matlockite-type BaFI in P4/nmm, -2.25% uniaxial strain along [110], other dimensions held by PBE → electron effective mass 0.51 m_e
NbWCo6 in P-6m2, +2.4% biaxial strain in the (0001) plane, other dimensions held by LDA (VWN) → density of states within about 0.2 eV of the Fermi level 1.012 states/eV per atom
EuZrS₂F₂ in P4mm, no. 99 by SevenNet-0 (machine-learned potential) → bulk modulus 102 GPa
CaCd₂As₂ in P3̄m1, no. 164, -1% (0001) biaxial strain by PBEsol+D3 → lowest optical phonon at the zone centre (negative if imaginary) 72.39 cm⁻¹
AlAgO₃ in Pm3̄m, no. 221 by PW91 → calculated band gap 0.0 eV
rutile RuO₂, +2% (001) biaxial strain by LDA → volume 10 Å³/atom [lab value: unstrained RuO2 (P42/mnm): volume 10.45 Å³/atom (diffraction)]
D022 TaAl₃, uniaxial strain ε = +1% along [001] by PBE → lattice constant a 3.855 Å, lattice constant c 8.659 Å, density 6.758 g/cm³, mean distance to the nearest neighbour 2.726 Å, shortest distance from Al to its first shell of neighbours 2.726 Å, longest distance from Al to its first shell of neighbours 2.899 Å [lab value: unstrained TaAl3 (D022, I4/mmm): a = 3.842, c = 8.553 Å; unstrained TaAl3 (I4/mmm): density 7.02 g/cm³ (given as specific gravity)]
CdF₂, freestanding sheet, in-plane εxx = εyy = +2% by PW91 → energy relative to the unstrained cell 5.824 meV/atom, mean in-plane stress, positive in tension 1.220 N/m
LiBSe2 in P3m1, -1.5% biaxial strain in the (0001) plane by LDA (remark: without LO-TO splitting) → highest zone-center phonon 801 cm-1
Ga₂Al₂PSb₃ in Pm, no. 6 by PBEsol → shear modulus (Hill average) 31.19 GPa, Young's modulus (Hill average) 79.18 GPa, Poisson's ratio (Hill average) 0.270, Vickers hardness (empirical estimate) 4.709 GPa, longitudinal speed of sound in a polycrystal 4.637 km/s, transverse speed of sound in a polycrystal 2.605 km/s
GePb7 in P-43m by PW91 → density of states within about 0.2 eV of the Fermi level 0.284 states/eV per atom
Au₂AgIn₃Sn₆ in Cm, no. 8 by r2SCAN (remark: doubtful: it includes the strain energy of another functional's geometry) → formation energy 0.0 eV/atom
SnZnS2 in P-4m2 by r2SCAN → formation energy -0.5 eV/atom
KF in Fm3̄m, no. 225, at 8 gigapascals by PET-MAD-S 1.6 (machine-learned potential) → volume 16 Å³/atom [lab value: KF (Fm-3m) at ambient pressure: volume 19.11 Å³/atom (diffraction)]
Bi₂O₂Se in I4/mmm, no. 139, (110) in-plane biaxial strain of +3.6%, no out-of-plane cell relaxation by PBEsol → energy relative to the unstrained cell 25.50 meV/atom, mean in-plane stress, positive in tension 5.921 GPa
Mn₂CoAuP₂ in Pmn2₁, no. 31 by PET-OMat-S (machine-learned potential) (remark: without LO-TO splitting) → highest zone-center phonon 414 cm-1
LuYTa₂O₈ in C2, no. 5 by SevenNet-l3i5 (machine-learned potential) → shear modulus (Hill average) 68.41 GPa, Young's modulus (Hill average) 178.4 GPa, Poisson's ratio (Hill average) 0.304, longitudinal speed of sound in a polycrystal 5.353 km/s, transverse speed of sound in a polycrystal 2.843 km/s, elastic Debye temperature 409.5 K
SrCaPbTiO₆ in I4̄, no. 82, -1.5% (001) biaxial strain by PBEsol (remark: doubtful) → hole mass (harmonic mean over directions) 4.217 m_e
Y₂O₂Te in I4/mmm, no. 139, +1% (001) biaxial strain by PBEsol → hole mass (harmonic mean over directions) 0.417 m_e, energy relative to the unstrained cell 2.299 meV/atom, mean in-plane stress, positive in tension 2.056 GPa
HfPt₃Si₄ in Pm, no. 6, uniaxial strain ε = +0.8% along [100] by PET-MAD-S 1.6 (machine-learned potential) → volume 16 Å³/atom
ZnSn2CuO4 in P4mm by SevenNet-l3i5 (machine-learned potential) → volume 16 Å³/atom
Nb4CoSi in P4/mcc by PBE → volume 16 Å³/atom
CrN in I4/mmm, no. 139, (001) in-plane biaxial strain of +2.4%, no out-of-plane cell relaxation by PBE → largest spin moment on one atom 2.463 μB, energy relative to the unstrained cell 19.52 meV/atom, mean in-plane stress, positive in tension 14.18 GPa [lab value: unstrained CrN (orthorhombic antiferromagnetic, Pnma): ordered moment 2.36 μB (for Cr, neutron diffraction)]
Bi2SSeTe, sheet by r2SCAN (remark: doubtful) → electron affinity 4.6 eV
m-HfO₂ by HSE06@PBE → calculated smallest direct gap 5.932 eV [lab value: smallest direct gap 5.61 eV (monoclinic, powder, 300 K, diffuse reflectance)]
NiBr₂ in P3̄m1, no. 164 by LAK → largest spin moment on one atom 1.548 μB [lab value: NiBr2 (R-3m): ordered moment 2 μB (for Ni)]
Al₆P₃As₂Sb in C2, no. 5, +1.2% shear, axes [010] and [001] by PBEsol → hole mass (harmonic mean over directions) 0.273 m_e, energy relative to the unstrained cell 0.527 meV/atom, shear stress 0.623 GPa
TiSn₃S₈ in R3̄m, no. 166 by PBEsol → volume 22 Å³/atom
NaNbO₃ in R3m, no. 160 by LDA → volume 12 Å³/atom [lab value: NaNbO3 (Pbcm): volume 11.88 Å³/atom (diffraction)]
Sn₂STe₃ in P3m1, no. 156 by rev-vdW-DF2 → formation energy -0.1 eV/atom
GeSe in F4̄3m, no. 216 by SCAN → density of states within about 0.2 eV of the Fermi level 0.144 states/eV per atom
LiInW₂O₈ in P2, no. 3 by PBEsol → volume 12 Å³/atom [lab value: LiInW2O8 (C2/c): volume 11.47 Å³/atom (293 K, diffraction)]